Calculated properties

r²SCAN predicts that LuGdO4 [Cm] has a magnetization M of 1.17 μB/atom.
DFT-LDA predicts that Ge2TeS2Se [Cm] has an E_f of -0.16 eV per atom.
r2SCAN+D3(BJ)-ATM gives SnPdAu2 [R3m] an E_f of -0.09 eV per atom.
DFT-LDA predicts that Mg2Si2PSbAs2 [C2] has an average volume per atom of 23.7 Å³ per atom.
GGA-PBEsol gives Mo3V3Ge2 [R32] a DOS within ~0.2 eV of E_F of 0.415 states/eV per atom, an isotropic shear modulus μ (Hill approximation) of 126.8 GPa, a modulus of elasticity (Hill average) of 321.9 GPa, a stiffness matrix element C11 of 397.1 GPa, a stiffness matrix element C12 of 148.4 GPa and a stiffness matrix element C13 of 154.3 GPa.
HSE12+SOC predicts that WIn2O6 [P-31m] has an isotropic shear modulus μ (Hill approximation) of 109.7 GPa, a modulus of elasticity (Hill average) of 283.1 GPa, a stiffness matrix element C11 of 369.7 GPa, a stiffness matrix element C12 of 165.8 GPa, a stiffness matrix element C13 of 162.8 GPa and a stiffness matrix element C33 of 314.7 GPa.
CHGNet 0.3.0 (machine-learned potential) predicts that SnCSi [Imm2] (+2.4% biaxial strain in the (001) plane, other dimensions held) has a lowest Γ-point phonon frequency excluding acoustic modes (imaginary reported as negative) of 71.04 1/cm.
r2SCAN0 gives Mn3CoMgO8 [P63mc] (remark: not the ground state) a magnetization M of 0.92 μB/atom.
RPA@r2SCAN gives CaLi2OSe [P4/mmm] an E_f of -2.09 eV per atom.
rVV10 gives GaInSSe2 [R3m] (remark: doubtful: the gap is so narrow that the bands may be inverted) an electron band mass of 0.08 mₑ.
DD-PBE0 gives Al2AsSb [P-4m2] (-1% uniaxial strain along [110]) a calculated E_g^dir of 1.114 eV.
GFN1-xTB (tight binding) gives GeSi4C5 [Imm2] a calculated E_g^dir of 2.158 eV.
GGA-PBEsol gives Sc6In2O [Fm-3m] a room-temperature resistivity of 48.8 μΩ cm.
MACE-MPA-0+D3(BJ) (machine-learned potential) gives YGaSe3 [R3m] an E_f of -1.22 eV per atom.
In the lab, Ni2Zr (Fd-3m) shows a volume of 13.78 Å³/atom (diffraction). r2SCAN+rVV10 predicts that cubic Laves phase Ni2Zr has an average volume per atom of 13.6 Å³ per atom.
PET-OMat-S (machine-learned potential) gives Ag2SiSe3 [P21/c] (-2.4% uniaxial strain parallel to [010]) (remark: without LO-TO splitting) a highest phonon wavenumber at q = 0 (without LO–TO splitting) of 441 1/cm.